Computed values

Calculations on Hf2TiNiSi4 (space group Pm, No. 6) with PBEsol yield a V/N of 15.3 Å3/atom.
Measurements on ZrC (Fm-3m) find a volume of 12.98 Å³/atom (298 K, diffraction). Calculations on zinc blende zirconium carbide (space group F-43m, No. 216) with LDA yield a V/N of 15.8 Å3/atom.
With PBE, we obtain for InGa3Al2P6 (space group Cm, No. 8) (+0.8% (100) biaxial strain) a V/N of 22.0 Å3/atom.
With SevenNet-l3i5 (machine-learned potential), we obtain for Pb2ZrHfO6 (space group P4/mmm, No. 123) a V/N of 14.6 Å3/atom.
Calculations on GePb5 (space group I-4m2, No. 119) (at p = 1 GPa) with MACE-MPA-0 (machine-learned potential) yield a V/N of 37.8 Å3/atom.
With GFN1-xTB (tight binding), we obtain for Ga7P4As2Sb (space group Cm, No. 8) a V/N of 23.7 Å3/atom.
With PBEsol, we obtain for GaAlN2 (space group Pm, No. 6) (-2.4% (010) biaxial strain) a V/N of 10.6 Å3/atom.
As measured, unstrained CuTaS3 (Pnma) has a volume of 19.80 Å³/atom (diffraction). With PBEsol, we obtain for CuTaS3 (space group Pnma, No. 62) (-1% (001) biaxial strain) a V/N of 18.9 Å3/atom.
With PBE, we obtain for Ba2ZrTiO6 (space group Amm2, No. 38) a V/N of 14.5 Å3/atom.
With rigid-ion Morse (force field), we obtain for Ca4ZnO5 (space group I4/mmm, No. 139) (uniaxially strained by +1.6% along [001]) a V/N of 13.0 Å3/atom.
Calculations on NbP (space group P63/mmc) with PET-OMAD-S (machine-learned potential) yield a V/N of 15.6 Å3/atom.
Calculations on SnOS (space group P-4m2, No. 115) with LDA yield a V/N of 17.8 Å3/atom.
Calculations on Cu3PBi (space group Pmm2, No. 25) with PET-OMat-S (machine-learned potential) yield a V/N of 18.5 Å3/atom.
With LDA, we obtain for PdAg3 (space group I4/mmm, No. 139) (uniaxially strained by -1.5% along [001]) a V/N of 15.5 Å3/atom.
With PET-OMat-S (machine-learned potential), we obtain for HfVO2S2 (space group Cmmm, No. 65) (at p = 16 GPa) a V/N of 14.1 Å3/atom.
With PBE+U, we obtain for Pb2V4O9F2 (space group C2/m) a V/N of 12.6 Å3/atom.